Computed values

Task: estimate the r2SCAN+rVV10 result for monoclinic S3Te2 (Cm).
Answer: average volume per atom 26.2 Å^3/atom

Task: estimate the r2SCAN result for Na3MoF6 (P21/c).
Answer: average volume per atom 13.1 Å^3/atom

Q: What does r2SCAN give for Li4MgZnO4 (I-42m)?
A: The average volume per atom is 9.4 Å^3/atom.

Q: What does r2SCAN+rVV10 give for In2WO7 (P-1)?
A: The average volume per atom is 12.5 Å^3/atom.

Task: estimate the r2SCAN+rVV10 result for CoAlCrBSe6 (C2/m).
Answer: average volume per atom 19.0 Å^3/atom

Task: estimate the r2SCAN result for tetragonal CoFe5GaGe (P4/mmm).
Answer: average volume per atom 12.2 Å^3/atom

Q: What does r2SCAN+rVV10 give for LiFeSe2 (I-42d)?
A: The average volume per atom is 22.6 Å^3/atom.

Task: estimate the r2SCAN result for rhombohedral NiSb4Sr3Zn2 (R-3m).
Answer: average volume per atom 27.6 Å^3/atom

Q: What does r2SCAN give for monoclinic Ga5O4Ru (C2/m)?
A: The average volume per atom is 12.0 Å^3/atom.

Q: What does r2SCAN give for orthorhombic FNSSrZr (Pmmn)?
A: The average volume per atom is 17.7 Å^3/atom.

Q: What does optB86b-vdW give for α-GeSe (Pnma)?
A: The average volume per atom is 23.2 Å^3/atom.
As measured, it has a volume of 22.57 Å³/atom (diffraction).

Task: estimate the r2SCANh result for NiCoO3 (R3).
Answer: average volume per atom 8.6 Å^3/atom

Task: estimate the r2SCAN result for MnZnGe (P4/nmm).
Answer: average volume per atom 15.5 Å^3/atom

Q: What does r2SCAN+rVV10 give for rhombohedral BiLaO2 (R-3m)?
A: The average volume per atom is 20.9 Å^3/atom.

Q: What does r2SCAN+rVV10 give for tetragonal BiW (P4/nmm)?
A: The average volume per atom is 23.9 Å^3/atom.

Q: What does r2SCAN give for tetragonal CoInZn2 (P42/mnm)?
A: The average volume per atom is 16.9 Å^3/atom.

Task: estimate the r2SCAN result for monoclinic Ga2O6TiZn (Cm) (no spin).
Answer: average volume per atom 10.4 Å^3/atom

Task: estimate the r2SCAN+rVV10 result for orthorhombic MgSe2V (Pmma).
Answer: average volume per atom 19.3 Å^3/atom

Q: What does r2SCAN+rVV10 give for Hg2ZnS3 (Pc)?
A: The average volume per atom is 22.6 Å^3/atom.

Task: estimate the r2SCAN result for PtCu22Au4 (F-43m).
Answer: average volume per atom 12.7 Å^3/atom

Task: estimate the r2SCAN result for Ta3V (Immm).
Answer: average volume per atom 17.1 Å^3/atom

Task: estimate the r2SCAN result for tetragonal AlSc2Zr (P4/mmm).
Answer: average volume per atom 21.3 Å^3/atom

Task: estimate the r2SCAN result for trigonal Cs2Te (P-3m1).
Answer: average volume per atom 55.3 Å^3/atom

Task: estimate the r2SCAN+rVV10 result for TaNb2Se5 (C2221).
Answer: average volume per atom 21.2 Å^3/atom

Task: estimate the r2SCAN result for monoclinic MnMoO6Sr2.
Answer: average volume per atom 12.7 Å^3/atom
In experiments on it, the volume is 12.81 Å³/atom (diffraction).

Q: What does r2SCAN+rVV10 give for monoclinic GaNO6Zn2 (P21/c)?
A: The average volume per atom is 11.6 Å^3/atom.

Task: estimate the r2SCAN+rVV10 result for triclinic AuOSb (P-1).
Answer: average volume per atom 18.6 Å^3/atom

Task: estimate the r2SCAN result for rhombohedral Co2FeSi5 (R-3m) (no spin).
Answer: average volume per atom 12.0 Å^3/atom

Q: What does r2SCAN give for rhombohedral DyF6K3 (R3m)?
A: The average volume per atom is 21.0 Å^3/atom.

Task: estimate the r2SCAN result for orthorhombic Cr3Ni3Pd (Cmcm).
Answer: average volume per atom 12.3 Å^3/atom

Task: estimate the r2SCAN+rVV10 result for monoclinic In5S4Sc (P2/m).
Answer: average volume per atom 25.6 Å^3/atom

Task: estimate the r2SCAN result for monoclinic B2Hf5Ti2 (P21).
Answer: average volume per atom 17.2 Å^3/atom